Computed values

thallium protactinium oxide (TlPaO₃) (space group Pm3̄m) by r2SCAN, without spin-orbit coupling, over all directions → electron effective mass m* 2.60 mₑ
2H-MoTe₂, non-spin-polarized by r2SCAN+rVV10 → formation enthalpy -0.3 eV atom⁻¹; vs expt.: MoTe2 (P21/m): formation enthalpy = -84 kJ/mol, or -0.2902 eV/atom (powder, 298.15 K, quoted from O'Hare and Hope)
Bi2GeO5 (space group Cmc21), neutral Bi vacancy, Bi-rich by r²SCAN → defect formation energy 6.2 eV
scandium nickel silicide (Sc₂NiSi) (space group Fm3̄m), (210)-oriented surface, non-spin-polarized by r2SCAN+rVV10 (remark: perhaps lowered by a distortion) → surface energy γ 1.6 J/m²